Task: estimate the SevenNet-0 (machine-learned potential) result for wurtzite BP.
Answer: V/N 11.8 Å3/atom
Experiment gives BP (F-43m) a volume of 11.68 Å³/atom (diffraction).

Q: What does PET-OMAD-S (machine-learned potential) give for trigonal SrMg2N2 (space group P-3m1) (-0.8% biaxial strain parallel to (0001))?
A: The V/N is 14.1 Å3/atom.

Task: estimate the r2SCAN meta-GGA result for trigonal WNbCSi (space group P3m1).
Answer: formation energy from the elements -0.15 eV per atom

Task: estimate the rSCAN result for B3 BeSe (-1.5% biaxial strain parallel to (001)).
Answer: V/N 16.8 Å3/atom

Task: estimate the GLLB-SC result for trigonal BeCdSSe (space group P3m1) (-2.25% biaxial (0001) strain at constant perpendicular cell length).
Answer: electron effective mass 0.20 m_e

Task: estimate the r2SCAN meta-GGA result for NbRh (space group P4/mmm).
Answer: ρ0λ within the basal plane 5.839 10⁻¹⁶ Ω m² and ρλ along the c-axis 5.687 10⁻¹⁶ Ω m²

Q: What does WC give for β-SiC (uniaxially strained by +2% along [110]) (remark: doubtful: the result may have an error that comes from the set-up or the analysis)?
A: The electron effective mass is 0.30 m_e.
Experimentally, unstrained SiC (zincblende, F-43m) has an electron mass of 0.31 m_e.

Q: What does DFT (PBE) give for hexagonal ReC2 (space group P63/mmc)?
A: The near-Fermi-level density of states (DOS, window half-width ≈ 0.2 eV) is 0.394 states/eV per atom.

Task: estimate the r2SCAN meta-GGA result for tetragonal ordered Rb0.5Li0.5I (space group P4/mmm).
Answer: electron effective mass 0.37 m_e

Q: What does DFT-LDA give for trigonal AlTaCN (space group P3m1)?
A: The calculated band gap Eg is 0.00 eV.

Task: estimate the DFT (PBEsol) result for hcp Cd.
Answer: ρab (phonon-limited, 300 K) 8.954 μΩ·cm, phonon resistivity ρph parallel to c at T = 300 K 13.34 μΩ·cm, dimensionless electron–phonon coupling λel-ph 0.605 and electronic mean free path ℓ at 300 K 12.50 nm
When it is measured, the resistivity is 6.8 μΩ cm (hexagonal, single crystal, in the basal plane, 293 K), the resistivity is 7.79 μΩ cm (hcp, along c, 298 K) and the electron–phonon coupling constant is 0.38 (hcp).

Q: What does DFT (PBEsol) give for Ruddlesden-Popper Sr2TiO4 (uniaxially strained by -1.5% along [001])?
A: The V/N is 13.3 Å3/atom.
In the lab, unstrained Sr2TiO4 (I4/mmm) shows a volume of 13.58 Å³/atom (diffraction).

Q: What does r2SCAN meta-GGA give for tetragonal Li6BiSb (space group P4/mmm) ((1,1) superlattice)?
A: The electron effective mass is 0.34 m_e.

Q: What does r2SCAN meta-GGA give for tetragonal MoTaW2 (space group P4/mmm)?
A: The lowest q = 0 optical phonon frequency ν_opt (minus sign if imaginary) is 150.0 cm-1, the ρab (phonon-limited, 300 K) is 4.080 μΩ·cm, the phonon resistivity ρph parallel to c at T = 300 K is 4.167 μΩ·cm, the dimensionless electron–phonon coupling λel-ph is 0.169 and the electronic mean free path ℓ at 300 K is 27.68 nm.

Task: estimate the PET-OMAD-S (machine-learned potential) result for RbLaSe2 (space group R-3m).
Answer: V/N 33.2 Å3/atom
Experiment gives RbLaSe2 (R-3m) a volume of 33.60 Å³/atom (153 K, diffraction).

Q: What does DFT (PBEsol) give for Pd (+0.75% biaxial strain parallel to (001))?
A: The ρab (phonon-limited, 300 K) is 8.271 μΩ·cm, the phonon resistivity ρph parallel to c at T = 300 K is 8.518 μΩ·cm, the dimensionless electron–phonon coupling λel-ph is 0.348 and the electronic mean free path ℓ at 300 K is 7.438 nm.
In the lab, unstrained Pd (Fm-3m) shows a resistivity of 10.8 μΩ cm (bulk value) and a resistivity of 10.73 μΩ cm (polycrystal, 298 K).

Task: estimate the r2SCAN meta-GGA result for tetragonal WTa2Pt (space group P4/mmm).
Answer: formation energy from the elements -0.30 eV per atom

Task: estimate the PET-MAD-S 1.6 (machine-learned potential) result for rhombohedral GeC (space group R-3m) (uniaxially strained by +2% along [1-100]).
Answer: isotropic average of the lattice thermal conductivity tensor at 300 K 93.65 W m-1 K-1, lattice thermal conductivity κ⊥ (normal to c) at 300 K 108.0 W m-1 K-1, lattice thermal conductivity parallel to c (300 K) 64.86 W m-1 K-1 and κl,avg (300 K, no isotope scattering) 155.1 W m-1 K-1

Q: What does DFT (PBE) give for rock-salt TaC (space group Fm-3m)?
A: The near-Fermi-level density of states (DOS, window half-width ≈ 0.2 eV) is 0.315 states/eV per atom and the average Fermi velocity is 9.678 10⁵ m/s.

Q: What does r2SCAN meta-GGA give for tetragonal IrCu (space group P4/mmm) (in the NiCu lattice)?
A: The near-Fermi-level density of states (DOS, window half-width ≈ 0.2 eV) is 1.077 states/eV per atom and the average Fermi velocity is 4.600 10⁵ m/s.

Task: estimate the PBE+D3(BJ) result for cubic KZnF3 (pressurized to 6 GPa).
Answer: V/N 12.9 Å3/atom
In experiments on KZnF3 (Pm-3m) at ambient pressure, the volume is 13.29 Å³/atom (diffraction).

Task: estimate the DFT (PBEsol) result for α-NiS (space group P63/mmc) (ε = -2.4% along [1-100], all other strain components zero).
Answer: calculated band gap Eg 0.00 eV
When unstrained NiS (hexagonal NiAs-type, low-temperature phase, P63/mmc) is measured, the band gap is 0.15 eV (single crystal, optical reflectivity).

Task: estimate the PET-OMat-S (machine-learned potential) result for cubic CoW2 (space group Fm-3m) (remark: without LO-TO splitting).
Answer: ω_max(Γ) 177 cm-1

Q: What does DFT (PBE) give for AlB2-type ScB2 (space group P6/mmm)?
A: The V/N is 10.0 Å3/atom.
When it is measured, the volume is 10.08 Å³/atom (diffraction).

Task: estimate the r2SCAN meta-GGA result for B2 MgAg (space group Pm-3m).
Answer: Debye temperature derived from elastic moduli 287.1 K

Task: estimate the DFT (PBEsol) result for cubic FeS2 (space group Pa-3) (in the RuS2 lattice) (remark: doubtful).
Answer: calculated lowest direct bandgap 0.477 eV

Task: estimate the PBEsol+D3(BJ) result for fluorite-type AuIn2.
Answer: V/N 22.2 Å3/atom
Measurements on it find a volume of 22.91 Å³/atom (diffraction).

Task: estimate the HSE06 hybrid DFT result for rhombohedral Al4C3 (uniaxially strained by +0.75% along [0001]).
Answer: calculated band gap Eg 2.15 eV
When unstrained Al4C3 (R-3m) is measured, the band gap is 2.3 eV (single crystal, optical absorption).

Q: What does r2SCAN meta-GGA give for tetragonal ordered Hf0.5Ti0.5O2 (space group I41/amd) (in the HfSiO4 lattice)?
A: The mean NN distance is 1.783 Å and the average distance from the Ti site to its 4 nearest neighbors is 1.737 Å.

Task: estimate the DFT (PBEsol) result for Mo3Ni (space group Pm-3m).
Answer: Debye temperature derived from elastic moduli 404.0 K

Task: estimate the optB88-vdW result for Ta3AlC (space group Pm-3m).
Answer: formation energy from the elements -0.16 eV per atom

Task: estimate the r2SCAN meta-GGA result for MgZnO2 (space group P4/mmm) (+4.5% shear strain between [001] and [100]) (remark: doubtful).
Answer: mh* (harmonic average over directions) 0.766 m_e